Calculated properties

Within vdW-DF-cx, WSSe (P-3m1, #164) is found to have a computed minimum direct energy gap of 1.747 eV. Experimentally, WSSe (alloy, P63/mmc) has an optical gap of 1.77 eV (1 layer, micro-photoluminescence peak).
Within mBJ, ZrTiCa2O6 (P4/mmm, #123) (at a pressure of 8 GPa) is found to have a computed minimum direct energy gap of 3.619 eV.
SnZrSr2O6 (P4/mmm, #123) was studied in PBEsol, where its computed minimum direct energy gap equals 2.994 eV.
Within rev-vdW-DF2, InBN2 (Aem2, #39) is found to have a computed minimum direct energy gap of 1.905 eV.
In3BP4 (P-43m, #215) (at a pressure of 1.5 GPa) was studied in GLLB-SC, where its computed minimum direct energy gap equals 1.568 eV.
Zn2CdS3 (P3m1, #156) was studied in rSCAN, where its computed minimum direct energy gap equals 1.798 eV.
Within GW (G0W0@PBE), cubic calcium stannate is found to have a computed minimum direct energy gap of 5.007 eV.
CdHg3Zn2S6 (P3m1) was studied in HSE06@PBE, where its computed minimum direct energy gap equals 1.093 eV.
Within PBE, SnCsBr2I (Amm2, #38) (+2% [001] uniaxial strain) (remark: doubtful: the gap is so narrow that the bands may be crossed or inverted) is found to have a computed minimum direct energy gap of 0.145 eV. In the lab, unstrained SnCsBr2I (alloy, Pm-3m) shows a band gap of 1.65 eV (optical absorption onset).
Within HSE06@PBE, Zn5CdS6 (P3m1, #156) (at a pressure of 0.5 GPa) is found to have a computed minimum direct energy gap of 2.657 eV.
CaTiO3 (calcium titanate) (P4mm, #99) was studied in GW (G0W0@PBE), where its computed minimum direct energy gap equals 4.903 eV. Experimentally, CaTiO3 (orthorhombic perovskite, Pnma) has a smallest direct gap of 3.5 eV (Gamma-Gamma, approximate).
AuBiAsI (R3m) was studied in HSE06@PBE, where its computed minimum direct energy gap equals 1.039 eV.